Simulation summary

Q: What does r²SCAN+D3(BJ) give for the gallium telluride Ga2Te3 (Fmm2, No. 42)?
A: The DOS within ~0.2 eV of EF is 0.430 states/eV per atom.

Q: What does DFT-PBEsol give for Pt2ZnGe2 (P-3m1) (at 2 GPa)?
A: The DOS within ~0.2 eV of EF is 0.430 states/eV per atom.

Q: What does DFT-r2SCAN give for the Cr-Ni compound CrNi3 (Pmmm, No. 47) (+1.5% equibiaxial strain in (001), other strain components zero)?
A: The DOS within ~0.2 eV of EF is 1.108 states/eV per atom, the mean Fermi speed is 2.185 10⁵ m/s, the spin polarisation near the Fermi level is 13.43 %, the maximum spin magnetic moment on a single atom is 2.560 μ_B, the strain-induced change in total energy is 7.724 meV per atom and the mean in-plane stress σ∥ (positive = tensile) is 6.126 GPa.

Q: What does DFT-HSE06 give for the tantalum phosphide TaP (Fm-3m, No. 225)?
A: The DOS within ~0.2 eV of EF is 0.556 states/eV per atom, the mean Fermi speed is 8.985 10⁵ m/s and the energy per atom referenced to the I41md structure is 621.9 meV per atom.

Q: What does rVV10 give for TiFe4Ir (F-43m) (+1.2% uniaxial strain along [001])?
A: The DOS within ~0.2 eV of EF is 1.223 states/eV per atom, the spin polarisation near the Fermi level is -23.71 %, the maximum spin magnetic moment on a single atom is 1.851 μ_B, the E_MAE (easy axis > 0) is -0.015 meV per atom, the E_MCA/V (easy axis positive) is -0.192 MJ/m³ and the orbital magnetic moment μL of the most magnetic species is 0.094 μ_B.

Q: What does LAK give for Si5CSn4 (R3m, No. 160)?
A: The DOS within ~0.2 eV of EF is 0.048 states/eV per atom.

Task: estimate the vdW-DF3-opt2 result for Sc4RhCu2Pb (R-3m).
Answer: DOS within ~0.2 eV of EF 0.767 states/eV per atom

Measurements on Mn3Pt (Pm-3m) find an ordered moment of 3 μB (for Mn, give or take 0.3, at 77 K, by neutron diffraction, on a powder).
Task: estimate the DFT-PBEsol result for the Mn-Pt compound Mn3Pt (Pm-3m, No. 221) (remark: not the ground state).
Answer: DOS within ~0.2 eV of EF 1.208 states/eV per atom, mean Fermi speed 3.544 10⁵ m/s, spin polarisation near the Fermi level 15.45 % and maximum spin magnetic moment on a single atom 0.514 μ_B